{"formula": "magnesium telluride", "sg": "P6₃/mmc", "xc": "r2SCAN+rVV10", "calculated band gap [eV]": 1.17, "expt.": "MgTe (F-43m): band gap = 3.67 eV (2 K)"}
{"formula": "barium zirconium selenide", "sg": "Pnma", "xc": "r2SCANh", "calculated band gap [eV]": 1.13}